dihafnium sulfide (space group P6_3/mmc, no. 194) by DFT-HSE06 => calculated E_gap 0.0 eV
V(SO4)2Cl (space group C2/m) by r²SCAN+rVV10 => calculated E_gap 0.5 eV
C12H10HgSe2 (space group P2_1/c, no. 14) by r²SCAN+rVV10 => calculated E_gap 2.3 eV
Au2Cu2Sn (space group P4/mbm, no. 127) by DFT-HSE06 => calculated E_gap 0.0 eV
ZnPdP2O7 (space group Imma) by DFT-HSE06 => calculated E_gap 2.1 eV
MgNiPdSn (space group F-43m, no. 216) by DFT-HSE06 => calculated E_gap 0.0 eV
GdO9Os3 (space group P2_1/m, no. 11) by DFT-r2SCAN => calculated E_gap 0.3 eV
Sc2Mg3Co2 (space group Cmmm) by DFT-r2SCAN => calculated E_gap 0.0 eV
C26H20N2O8 (space group P-1, no. 2) by DFT-HSE06 => calculated E_gap 3.7 eV
CeHo2K2S6 (space group C2/m, no. 12) by DFT-HSE06 (remark: 4f levels left out) => calculated E_gap 2.5 eV
Fe4V3 (space group R-3, no. 148) by DFT-r2SCAN => calculated E_gap 0.0 eV
Ba2Cu2F12Rh (space group P-1, no. 2) by DFT-HSE06 => calculated E_gap 0.8 eV
Cl6Cs5In (space group C2/m, no. 12) by DFT-HSE06 => calculated E_gap 4.9 eV
Au6In2Si (space group R-3m) by DFT-r2SCAN => calculated E_gap 0.0 eV
C12H15NO4S (space group P-1, no. 2) by DFT-HSE06 => calculated E_gap 4.3 eV
Ag3Au2Ca (space group C2/m, no. 12) by DFT-r2SCAN => calculated E_gap 0.0 eV
Ba2Sb2Te (space group I4/mmm) by DFT-HSE06 => calculated E_gap 0.0 eV
Cs2F8P (space group C2/m, no. 12) by DFT-HSE06 => calculated E_gap 4.4 eV
AlAs2Cu2GaO10 (space group P2_1, no. 4) by DFT-HSE06 => calculated E_gap 4.4 eV
Ca2CoO6Pt (space group P-1, no. 2) by DFT-HSE06 => calculated E_gap 0.7 eV
InNiSe3Ti (space group P2_1/m, no. 11) by DFT-HSE06 => calculated E_gap 0.1 eV
Co10FeGe5Mn4 (space group R-3m, no. 166) by DFT-HSE06 => calculated E_gap 0.0 eV
IrN3Sr3 (space group P6_3/m, no. 176) by DFT-HSE06 => calculated E_gap 0.0 eV
FO3SeY (space group P-1, no. 2) by DFT-HSE06 => calculated E_gap 5.7 eV
GeLi2Te4Tl2 (space group Fmm2, no. 42) by r²SCAN+rVV10 => calculated E_gap 0.8 eV
Cl3H12N5OOs (space group I4mm, no. 107) by DFT-HSE06 => calculated E_gap 3.9 eV
CaIn2Ni3 (space group P6/mmm, no. 191) by DFT-r2SCAN => calculated E_gap 0.0 eV
K2GeO3 (space group Cmc21) by DFT-HSE06 => calculated E_gap 4.9 eV
Cl6Na2Ru (space group P2_1/c, no. 14) by DFT-HSE06 => calculated E_gap 1.9 eV
BaHfV2O8 (space group P-3m1) by DFT-HSE06 => calculated E_gap 4.7 eV
LaMgGaGe2 (space group P3m1) by DFT-HSE06 => calculated E_gap 0.0 eV
FSSm (space group P4/nmm, no. 129) by DFT-HSE06 (remark: 4f levels left out) => calculated E_gap 2.1 eV; vs experiment: band gap = 2.53 eV (optical absorption edge)